Simulation summary

## BaThTi2O6 in Pmc21, double counting: following, kelvin: 600
PBEsol+DMFT at 600 K, paramagnetic results
paramagnetic DMFT band gap: 0.0 eV
maximum persistent local moment μ_loc (one Cartesian component, paramagnetic DMFT): 0.9 Bohr magnetons
largest equal-time local moment along one axis in DMFT: 1.32 Bohr magnetons

## TbMg₂ in #191
DFT-PBE results
atomic volume: 26.2 Å³/atom
experiment: TbMg2 (P63/mmc): volume = 26.26 Å³/atom (diffraction)

## MgBeO₂ in #33
DFT (r2SCAN) results
electronic dielectric permittivity ε_el (r2SCAN meta-GGA): 2.89

## Mg2Zr2Nb in I4/mmm
DFT (r2SCAN) results
calculated band-gap energy: 0.00 eV

## TiMnP in #62
DFT (r2SCAN) results
largest atom-resolved magnetic moment: 2.33 Bohr magnetons
saturation magnetisation μ_0M_s: 0.61 T
abs((N_↑ − N_↓)/(N_↑ + N_↓)) at E_F: 54 %
E(lowest non-FM order) − E(FM): 38 meV per magnetic atom

## potassium hexabromostannate in #81
r2SCAN+rVV10 results
magnetic moment per atom: 0.00 Bohr magnetons per atom

## NaLiF₂ in #164
DFT (r2SCAN) results
ΔE_f: -3.00 eV per atom

## Re₂CoB₂ in #71
DFT (r2SCAN) results
shear modulus: 173 GPa
E: 450 GPa